DFT results

Within CHGNet 0.3.0 (machine-learned potential), Ta5SbAs3 (Cm, #8) is found to have a volume per atom of 19.6 Å³ per atom.
Nb2W2Mo (I4/mmm, #139) ((001) biaxial strain, ε∥ = +4.5%, ε⊥ = 0) was studied in LDA, where its mean nearest-neighbor separation equals 2.808 Å, its distance from molybdenum to the closest atom in its first coordination shell equals 2.826 Å and its longest center-to-vertex distance in the Mo coordination polyhedron equals 2.826 Å.
Ge2Sb2Te5 (Cm) was studied in PET-OMat-S (machine-learned potential), where its volume per atom equals 32.3 Å³ per atom.
Within PET-OMat-S (machine-learned potential), rock-salt GeSe (Fm-3m) (remark: doubtful: it includes the strain energy of another functional's geometry) is found to have a formation energy from the elements of -0.20 eV atom⁻¹. Experimentally, GeSe (Pnma) has a formation enthalpy of -50.3 kJ/mol (298.15 K).
γ-InSe was studied in PBE+D3(BJ), where its volume per atom equals 29.3 Å³ per atom.
Within r2SCAN, a sheet of WZrS4 (on the lattice of WMoS4) is found to have a computed energy gap of 0.00 eV.
A sheet of BiSbTe3 was studied in PBE, where its electron affinity equals 4.29 eV.
Within PET-MAD-S 1.6 (machine-learned potential), ordered Sn0.5Ge0.5 (Imm2, #44) is found to have a formation energy from the elements of 0.05 eV atom⁻¹.
LiHTaNbO6 (R3, #146) was studied in PBE, where its formation energy from the elements equals -2.25 eV atom⁻¹.
Within HSE06@PBE, Al3P2As (P3m1, #156) (+1% [0001] uniaxial strain, lateral dimensions fixed) is found to have a computed energy gap of 2.01 eV.
Within HSE03, alpha-MnSO4 is found to have a largest atomic spin magnetic moment of 4.625 Bohr magnetons. When it is measured, the ordered moment is 4.8 μB (orthorhombic, for Mn, 4.2 K).
SrCaZr2O6 (Imm2, #44) was studied in PBEsol (remark: doubtful: it includes the strain energy of another functional's geometry), where its formation energy from the elements equals -3.36 eV atom⁻¹.
HfNiAl (P-62m, #189) was studied in PBE, where its computed energy gap equals 0.00 eV.
Within rVV10, Y2Ge2Te5 (P3m1, #156) (P3m1-ordered, unlike-pair fraction 43%) is found to have a volume per atom of 32.6 Å³ per atom.
Within PBEsol, Pb2TiNbO6 (P4/mmm, #123) is found to have a volume per atom of 12.6 Å³ per atom.
MgTeO4 (Cmcm, #63) was studied in PBEsol, where its total (electronic + ionic) dielectric constant equals 8.4.
Within PBEsol, TiBiAl2O6 (R3) (+4.5% shear strain between [11-20] and [1-100]) is found to have a largest atomic spin magnetic moment of 0.813 Bohr magnetons, a strain energy per atom of 3.970 meV/atom and a stress in shear of 3.680 GPa.
Within WC, BiSbSe3 (Cc, #9) is found to have a formation energy from the elements of -0.26 eV atom⁻¹.
Within PW91, ordered Ta0.5Nb0.5N (P-6, #174) (remark: doubtful) is found to have a density of electronic states g(E) within roughly 0.4 eV on either side of the Fermi level of 0.130 states/eV per atom.
Mg2GeSnN4 (Pc, #7) ((001) in-plane biaxial strain of -1%) was studied in PBE, where its lattice constant a equals 5.332 Å, its length of lattice vector b equals 6.756 Å, its lattice parameter c equals 5.788 Å, its volumetric mass density equals 4.715 g/cm3, its mean nearest-neighbor separation equals 1.977 Å and its distance from nitrogen to the closest atom in its first coordination shell equals 1.874 Å.
ordered Ge0.75Si0.25 (P-6m2, #187) (+3% [0001] uniaxial strain, lateral dimensions fixed) was studied in PET-OMAD-S (machine-learned potential), where its lowest ω_opt(Γ) (< 0 if imaginary) equals 52.14 cm-1.
Within PBEsol, Hf2VN3 (I4/mmm) (on the lattice of Hf2ZrN3) is found to have a magnetic moment per atom of 0.27 μB/atom.
Li3Ge (Fm-3m) was studied in PET-OMAD-S (machine-learned potential), where its Hill-averaged shear modulus GH equals 21.65 GPa, its isotropic Young's modulus in the Voigt–Reuss–Hill (VRH) scheme equals 53.44 GPa, its C11 equals 44.60 GPa, its C12 equals 27.96 GPa, its C44 equals 40.17 GPa and its νH equals 0.234.
Within LDA, ordered WS0.5Se1.5 (P3m1, #156) ((0001) in-plane biaxial strain of +1.5%) is found to have a volume per atom of 19.3 Å³ per atom.
Within PET-OMat-S (machine-learned potential), TlAuNSb (R3m, #160) (external pressure of 3 GPa) is found to have a volume per atom of 22.1 Å³ per atom.
Within PET-OMAD-S (machine-learned potential), PbCdSe2 (P4/mmm) is found to have a formation energy from the elements of -0.45 eV atom⁻¹.
La2Pb (P63/mmc, #194) was studied in PBE, where its lowest ω_opt(Γ) (< 0 if imaginary) equals 20.62 cm-1.
zinc-blende InP (+2.4% shear deformation between [110] and [001]) was studied in PBE, where its strain energy per atom equals 1.978 meV/atom and its stress in shear equals 1.000 GPa.
ordered Ge1.5Si1.5N4 (P-6, #174) ((0001) in-plane biaxial strain of -1.5%) was studied in AM05 (remark: doubtful), where its hole effective mass mh* harmonically averaged over directions equals 1.404 m₀.
Within PBEsol, HfCo2Si (P4/mmm, #123) (+0.5% [110] uniaxial strain) is found to have a density of electronic states g(E) within roughly 0.2 eV on either side of the Fermi level of 0.718 states/eV per atom, a strain energy per atom of 0.196 meV/atom and a uniaxial stress (+ tensile, − compressive) of 0.977 GPa.
tetragonal SrHfO3 (I4/mcm) was studied in PBE0@PBE, where its computed energy gap equals 6.66 eV. In the lab, SrHfO3 (cubic perovskite, Pm-3m) shows a band gap of 6.1 eV.
rock-salt RbCl (Fm-3m) was studied in SevenNet-0 (machine-learned potential), where its formation energy from the elements equals -2.02 eV atom⁻¹. In experiments on it, the formation enthalpy is -436 kJ/mol (298 K, thermochemical tables).